First-principles data

Rb2KCoH6 (Fm-3m), substitutional strontium impurity at the rubidium site, 1 out of 8 by HSE06 hybrid DFT => calculated widest band gap in the vicinity of the Fermi level 4.150 eV, calculated electronic gap between occupied and empty levels 0.000 eV
KSrRhH6 (F-43m), substitutional platinum impurity at the rhodium site, 1 out of 8 by DFT (PBEsol) (remark: doubtful: the moment doesn't fit the electron count, so bands are partly filled on this k-mesh) => calculated widest band gap in the vicinity of the Fermi level 2.674 eV, calculated electronic gap between occupied and empty levels 0.000 eV
GeSi5 (Pmm2) by HSE06 hybrid DFT => calculated widest band gap in the vicinity of the Fermi level 1.040 eV, calculated electronic gap between occupied and empty levels 1.040 eV
Sr2TlSbO6 (R-3), neutral vacant strontium site, cell size N_atoms = 30 by DFT-LDA (remark: doubtful: the moment doesn't fit the electron count, so bands are partly filled on this k-mesh) => calculated widest band gap in the vicinity of the Fermi level 0.935 eV, calculated electronic gap between occupied and empty levels 0.000 eV
Rh2O3(II)-type Al2O3, substitutional zirconium impurity at the aluminum site, 1 out of 16 by HSE06 hybrid DFT => calculated widest band gap in the vicinity of the Fermi level 5.288 eV, calculated electronic gap between occupied and empty levels 1.712 eV, total magnetic moment per cell 1 Bohr magnetons, largest atomic spin magnetic moment 0.718 Bohr magnetons; vs lab value: undoped Al2O3 (R-3c): band gap 8.8 eV
Cd4HgZnS6 (P3m1) by PBE0 => calculated widest band gap in the vicinity of the Fermi level 2.329 eV, calculated electronic gap between occupied and empty levels 2.329 eV
Sr2AlBiO6 (P2_1/c) by DD-RSH-CAM (remark: doubtful) => calculated widest band gap in the vicinity of the Fermi level 3.834 eV
Cd3ZnS3Te (P3m1) by HSE06 hybrid DFT (remark: doubtful) => calculated widest band gap in the vicinity of the Fermi level 0.618 eV
MgSn4Te5 (C2/m), neutral Te vacancy (site 2 of 3), 30-atom cell by HLE16 => calculated widest band gap in the vicinity of the Fermi level 0.490 eV, calculated electronic gap between occupied and empty levels 0.490 eV
ramsdellite TiO2 (Pnma) by DD-r2SCANH => calculated widest band gap in the vicinity of the Fermi level 4.494 eV, calculated electronic gap between occupied and empty levels 4.494 eV; vs lab value: TiO2 (anatase, I41/amd): band gap 3.28 eV (commercial powder, 9 m2/g)
dolomite-type MnB2SnO6, substitutional gallium impurity at the boron site, 1 out of 8 by HISS => calculated widest band gap in the vicinity of the Fermi level 4.801 eV, calculated electronic gap between occupied and empty levels 4.801 eV, total magnetic moment per cell 20 Bohr magnetons, largest atomic spin magnetic moment 4.540 Bohr magnetons
Al6BP7 (R3m) by HSE06 hybrid DFT => calculated widest band gap in the vicinity of the Fermi level 1.856 eV, calculated electronic gap between occupied and empty levels 1.856 eV